Calculated properties

- Ag4Sc4Cd3InAl4 (space group Immm): PBEsol calculated band-gap energy 0.00 eV
- IrGeSe, slab model of the (001) surface, ~14 Å thick, indexed on the ordered crystal's axes, outermost Se replaced by Te: LDA calculated band-gap energy 0.00 eV
- strontium trisulfide, slab model of the (100) surface, film thickness ~13 Å: sX-LDA calculated band-gap energy 1.91 eV
- In2Au4BiSb (space group Amm2, #38): optB88-vdW calculated band-gap energy 0.00 eV
- SrHfO3 (space group Ima2): HSE06 calculated band-gap energy 4.74 eV; vs experiment: SrHfO3 (cubic perovskite, Pm-3m): band gap 6.1 eV
- Au4Al (space group Cmmm, #65), (010) slab, 19.5 Å thick layer: MS-B86bl calculated band-gap energy 0.00 eV; vs experiment: bulk Au4Al (cubic): band gap 0 eV (metallic, no gap)
- RaCd2As2 (space group P-3m1, #164): HSE06 calculated band-gap energy 0.69 eV
- V4Cr5 (space group I4/mmm, #139): HISS calculated band-gap energy 0.00 eV
- V2RhPd2 (space group I4/mmm, #139), (001) slab, 9.4 Å thick layer: PBEsol calculated band-gap energy 0.00 eV
- TaWMo2 (space group Immm, #71), (010) slab, 11.2 Å thick layer: HSE06 calculated band-gap energy 0.00 eV
- KBiSTe (space group R3m, #160), (11-20) slab, 4.3 Å thick layer: GW (G0W0 from r²SCAN) calculated band-gap energy 3.95 eV
- Pd3Au5 (space group Cmmm): HSE06 calculated band-gap energy 0.00 eV
- Y3Ni2CuAl3 (space group P-62m, #189), (10-10) slab, 6.0 Å thick layer: HSE06 calculated band-gap energy 0.00 eV
- Y3ScIr4 (space group P4/mmm), (110) surface, 11.6 Å film: HSE06 calculated band-gap energy 0.00 eV
- Mg2MnIBr5 (space group Cm): DD-RSH-CAM calculated band-gap energy 5.89 eV
- Ti2V4W3 (space group P-3m1, #164), (11-20) slab, 8.7 Å thick layer: HSE06 calculated band-gap energy 0.00 eV
- CsKO (space group C2/m, #12), (001) slab, 20.3 Å thick layer: HISS+SOC calculated band-gap energy 1.84 eV
- V3Ru5 (space group Pbam, #55), (100) slab, 7.8 Å thick layer: r2SCAN calculated band-gap energy 0.00 eV
- SrThCl6 (space group R-3): PBEsol calculated band-gap energy 4.91 eV
- WTiO4 (space group P2_12_12, #18), (100) slab, 4.6 Å thick layer: HISS calculated band-gap energy 2.08 eV
- Nb2FePd (space group P4/mmm, #123), (110) slab, 7.9 Å thick layer: HISS calculated band-gap energy 0.00 eV
- CdZnS2 (space group I-42d): HSE06 calculated band-gap energy 2.59 eV
- NbTaW7 (space group Fmm2, #42): WC calculated band-gap energy 0.00 eV
- Mg3LuSc2N3O3 (space group C2/m, #12): WC calculated band-gap energy 0.71 eV
- NaCl-type indium(II) selenide, (001) slab, 8.7 Å thick layer: HSE12s calculated band-gap energy 0.00 eV; vs experiment: bulk InSe (R3m): band gap 1.22 eV (modulated reflectance at room temperature)
- CaMgLaAg (space group P4mm, #99), (110) slab, 8.0 Å thick layer: HSE06 calculated band-gap energy 0.00 eV
- YSc4Pd5 (space group P4/mmm), (110) surface, 9.4 Å film: HSE06 calculated band-gap energy 0.00 eV
- Zn2Al7 (space group P-31m, #162): HSE06 calculated band-gap energy 0.00 eV
- TiV (space group P4/nmm, #129), (001) slab, 6.4 Å thick layer: TM (remark: doubtful: the cell isn't fully relaxed) calculated band-gap energy 0.00 eV
- MgCu4P2 (space group P4_2/mnm, #136): HSEsol calculated band-gap energy 0.00 eV
- Sr2Pd3ZnAl4 (space group P-4m2, #115): r²SCAN+SOC calculated band-gap energy 0.00 eV
- MgY2Cu2 (space group P4/mbm), (100) surface, 11.4 Å film: SCAN+rVV10 calculated band-gap energy 0.00 eV